* La2Se3 (lanthanum(III) selenide) (P2_1/m), neutral Se vacancy (V(Se)) (4-fold site), 30-atom host supercell, Se-rich regime: r²SCAN formation energy 3.3 eV
* titanium boride (Ti3B4) (C2/m), In substituting for Ti (In(Ti)) (7-fold site), 1 in every 15 substituted: GGA-PBEsol substitution energy 3.6 eV
* palladium gallium germanide (Pd8Ga2Ge) (Immm), neutral Ga-on-Pd antisite defect (Ga(Pd)) (next to 2 Ga, 2 Ge and 8 Pd), 33 atoms/cell: HSE density of states within about 0.4 eV of the Fermi level 0.259 states/eV per atom
* intermetallic IrRhSn (Pnma): r²SCAN formation energy -0.2 eV per atom
* TlMnCl3 (thallium manganese chloride) (Pnma), (001) surface plane, 14.4 Å thick film: GGA-PBEsol largest spin moment on one atom 4.392 μB
* Be3Se2S (C2/m): r²SCAN+D3(BJ) (remark: doubtful) mean electron effective mass 0.50 electron masses
* lithium barium oxide (Li2BaO2) (P-3m1): rigid-ion Morse (force field) volume 13 Å³ per atom
* ZrTiSnS6 (P3m1): B3PW91 computed widest gap near the Fermi level 1.630 eV, computed gap between filled and empty levels 1.630 eV
* Zn5S2Te3 (I-4m2), (100) surface, 4.1 Å film: HSE12s computed band gap 2.6 eV
* (001) intermetallic La2NiAgZn surface (P2_1/m), 6.9 Å thick film: HSE density of states within about 0.2 eV of the Fermi level 0.661 states/eV per atom
* intermetallic BaPd3Ga2 (P6/mmm), Zn substituting for Pd (Zn(Pd)), 1 in every 18 substituted: HSE density of states within about 0.4 eV of the Fermi level 0.312 states/eV per atom
* PdSeO3 (palladium selenite), 2D sheet: HSE electron affinity 3.8 eV
* (100) TiCuGeSi surface (P4/nmm), 10.8 Å thick film: r²SCAN+SOC density of states within about 0.2 eV of the Fermi level 0.605 states/eV per atom
* Ti8CN4 (P-4m2), Hf substituting for Ti (Hf(Ti)) (site 4 of 4), 1 in every 16 substituted: r²SCAN substitution energy 0.2 eV
* CaGeO3 (calcium metagermanate) (C2/c), (001) surface plane, 10.7 Å thick film: MS0 electron affinity 2.4 eV
* intermetallic FeCo4, film, in (0001) orientation,, thickness ≈ 8 Å, indexed as {111} in the underlying cubic cell, Mn substituted for the outermost Co: WC work function 3.3 eV
* intermetallic MnPd5Bi (P4/mmm), neutral Pd-on-Mn antisite defect (Pd(Mn)), 28-atom supercell, elemental reference states: r²SCAN (remark: doubtful: it includes the strain energy of another functional's geometry) formation energy 1.6 eV
* hafnium tantalum molybdenum silicide (Hf2TaMoSi2) (Pmc2_1), Nb substituting for Ta (Nb(Ta)), 1 in every 4 substituted: HSE density of states within about 0.4 eV of the Fermi level 0.210 states/eV per atom
* francium gold chloride (FrAuCl3) (I4/mmm), S substituting for Cl (S(Cl)) (site 1 of 2), 1 in every 24 substituted: r²SCAN+D3(BJ)-ATM (remark: doubtful: it includes the strain energy of another functional's geometry) substitution energy 2.4 eV
* intermetallic GdV6Sn6 (P6/mmm): GGA-PBEsol lattice constant a 5.441 Å, lattice constant c 9.148 Å [lab value: a = 5.54, c = 9.205 Å (single crystal, single-crystal X-ray diffraction)]
* barium magnesium arsenide (BaMg2As2) (I4/mmm), (100) surface plane, 4.3 Å thick film: HSE ionization potential 4.1 eV
* CrAsTe (P213): GGA-PBEsol largest spin moment on one atom 2.870 μB
* tungsten titanium molybdenum sulfide (W2TiMoS8) (Pmm2), neutral S vacancy (V(S)) (next to 1 Mo and 2 W), 24-atom supercell, elemental reference states: r²SCAN-L (remark: doubtful: it includes the strain energy of another functional's geometry) formation energy 3.3 eV
* Sc2MnTiO6 (R3), Bi substituting for Ti, 1 in 4: WC net spin moment of the cell 19 μB, largest spin moment on one atom 4.312 μB
* (11-20) intermetallic Ti4TaRu3Cu2 surface (R3m), 6.5 Å thick film: HSE computed band gap 0.0 eV
* strontium calcium telluride (Sr4CaTe5) (I4/mmm), (110) surface plane, 9.8 Å thick film: r²SCAN+D4 (remark: doubtful: it includes the strain energy of another functional's geometry) surface energy 0.4 J/m²
* Ge (germanium) (P-3m1), Rh substitutional (Rh(Ge)), 1 in every 36 substituted: B3PW91 (remark: doubtful: the k-mesh, or the interpolation on it, may be too coarse) net spin moment of the cell 1 μB, largest spin moment on one atom 0.034 μB
* Pb4Sn4Se3Te5 (Cm), Ge substituting for Pb (site 1 of 3), 1 in 8: GGA-PBEsol substitution energy 0.8 eV
* scandium rhodium silicide (ScRh3Si7) (R-3c), Zn substituting for Si (Zn(Si)) (9-fold site), 1 in every 28 substituted: SevenNet-l3i5 (machine-learned potential) substitution energy 0.0 eV
* GaTaO4 (Pnc2), (110) surface, 8.5 Å film: LAK electron affinity 4.6 eV
* zirconium titanium niobium nitride (Zr2TiNbN4) (P4mm), neutral Ti vacancy (V(Ti)), 32 atoms/cell: r²SCAN+SOC density of states within about 0.4 eV of the Fermi level 0.365 states/eV per atom
* gold antimonide (Au3Sb2) (R-3m), Ga substituting for Sb (Ga(Sb)), 1 in every 14 substituted: HSE substitution energy -0.2 eV